| formula | space group | case | theory | remark | result | experiment |
|---|---|---|---|---|---|---|
| Zn₅Hg₃S₄Se₄ | No. 6 | - | r²SCAN | - | theoretical max. energy gap near EF 0.867 eV; theoretical electronic gap between occupied and empty levels 0.867 eV | - |
| MgAgAs-type PtTiGe | - | Se_Ti center, 1/8 substitution | HSE06 | - | theoretical max. energy gap near EF 1.376 eV; theoretical electronic gap between occupied and empty levels 1.376 eV | - |
| Pb₂AgLiCl₆ | No. 146 | - | SCAN0 | - | theoretical max. energy gap near EF 5.595 eV; theoretical electronic gap between occupied and empty levels 5.595 eV | - |
| Y3CuSnS7 | P63 | Se substituting for S (site 1 of 3), 1 in 14 | r²SCAN | - | theoretical max. energy gap near EF 1.867 eV; theoretical electronic gap between occupied and empty levels 1.867 eV | - |
| Hf₂N₂Se | No. 71 | - | r2SCAN+D3(BJ) | - | theoretical max. energy gap near EF 2.394 eV; theoretical electronic gap between occupied and empty levels 2.394 eV | - |
| kononovite (MgNaSO₄F) | - | neutral V_F center, 32-atom simulation cell | DD-PBE0 | - | theoretical max. energy gap near EF 5.087 eV; theoretical electronic gap between occupied and empty levels 3.897 eV; M_tot per cell 1 μ_B; highest spin moment of any atom 0.062 μ_B | - |
| BaWO4 | C2/c | Si substituting for O, 1 in 16 | HSE06 | doubtful: the cells may differ in a second way, such as a distortion that only some of them made, so their differences needn't come from the stated change | theoretical max. energy gap near EF 1.566 eV; theoretical electronic gap between occupied and empty levels 1.566 eV; M_tot per cell 2 μ_B; highest spin moment of any atom 0.590 μ_B | - |
| Gd3AlO6 | Cmc21 | - | HSE06 | - | theoretical max. energy gap near EF 5.679 eV; theoretical electronic gap between occupied and empty levels 5.679 eV; highest spin moment of any atom 6.930 μ_B | - |
| Tl₂SiSe₃ | No. 2 | - | LDA | - | theoretical max. energy gap near EF 1.404 eV; theoretical electronic gap between occupied and empty levels 1.404 eV | Tl2SiSe3 (phase not stated): band gap 2.1 eV |
| NiSc₇I₁₂ | No. 148 | neutral V_I center (site 1 of 2), 40-atom simulation cell | optPBE-vdW | doubtful: the moment doesn't fit the electron count, so bands are partly filled on this k-mesh | theoretical max. energy gap near EF 0.354 eV; theoretical electronic gap between occupied and empty levels 0.000 eV | - |
| CuNO₃ | No. 167 | - | HSE06 | - | theoretical max. energy gap near EF 1.460 eV; theoretical electronic gap between occupied and empty levels 1.460 eV | - |
| argutite (GeO₂) | - | Nb_Ge center, 1/16 substitution | r2SCAN+rVV10 | - | theoretical max. energy gap near EF 2.218 eV; theoretical electronic gap between occupied and empty levels 0.113 eV | undoped GeO2 (rutile, P42/mnm): band gap 4.6 eV (single crystal, spectroscopic ellipsometry) |
| Mg2Cd2Se3Te | C2 | S substituting for Se (site 2 of 2), 1 in 12 | HISS | - | theoretical max. energy gap near EF 2.781 eV; theoretical electronic gap between occupied and empty levels 2.781 eV | - |
| LuSbI₆ | No. 5 | Br_I center (site 3 of 3), 1/24 substitution | HSE06+D3(BJ) | - | theoretical max. energy gap near EF 3.128 eV; theoretical electronic gap between occupied and empty levels 3.128 eV | - |
| TeS | No. 19 | - | HSE06+D3(BJ) | - | theoretical max. energy gap near EF 1.516 eV; theoretical electronic gap between occupied and empty levels 1.516 eV | - |
| AlGa₃N₄ | No. 121 | neutral V_N center, 32-atom simulation cell | DD-RSH-CAM | - | theoretical max. energy gap near EF 2.099 eV; theoretical electronic gap between occupied and empty levels 0.000 eV; M_tot per cell 1 μ_B; highest spin moment of any atom 0.112 μ_B | AlGa3N4 (alloy, P63mc): band gap 3.95 eV (film, 106 nm, 300 K, spectroscopic ellipsometry) |
| Y2O2Te | I4/mmm | - | HSE06 | - | theoretical max. energy gap near EF 1.654 eV; theoretical electronic gap between occupied and empty levels 1.654 eV | - |
| YLaCN₂O₂ | No. 156 | neutral V_O center (next to 1 La and 3 Y), 28-atom simulation cell | TASK | - | theoretical max. energy gap near EF 3.434 eV; theoretical electronic gap between occupied and empty levels 1.657 eV | - |
| Sn4Ge2STe5 | P3m1 | neutral Sn vacancy (site 1 of 4), 36-atom cell | HSE06 | - | theoretical max. energy gap near EF 0.600 eV; theoretical electronic gap between occupied and empty levels 0.000 eV | - |
| melilite-type CuSr₂Si₂O₇ | - | - | HSE06 | - | theoretical max. energy gap near EF 3.704 eV; theoretical electronic gap between occupied and empty levels 3.704 eV; highest spin moment of any atom 0.789 μ_B | - |
| Te₂Se | No. 160 | - | HLE17 | - | theoretical max. energy gap near EF 0.659 eV; theoretical electronic gap between occupied and empty levels 0.659 eV | - |
| antiferrodistortive TiSrO₃ | - | Ge_Ti center, 1/8 substitution | SOGGA | - | theoretical max. energy gap near EF 1.972 eV; theoretical electronic gap between occupied and empty levels 1.972 eV | undoped TiSrO3 (perovskite, I4/mcm): band gap 3.22 eV (single crystal, 8 K, photoluminescence) |
| Mg3Cd4S6Se | Cm | neutral Cd-on-Mg antisite (site 2 of 3), 28-atom cell | HSE06 | - | theoretical max. energy gap near EF 2.502 eV; theoretical electronic gap between occupied and empty levels 2.502 eV | - |
| AlAgTe₂ | No. 122 | W_Ag center, 1/8 substitution | BLYP | doubtful: a missing or small moment may come from starting with too little spin, or none | theoretical max. energy gap near EF 0.745 eV; theoretical electronic gap between occupied and empty levels 0.000 eV | undoped AlAgTe2 (chalcopyrite, I-42d): band gap 2.2 eV |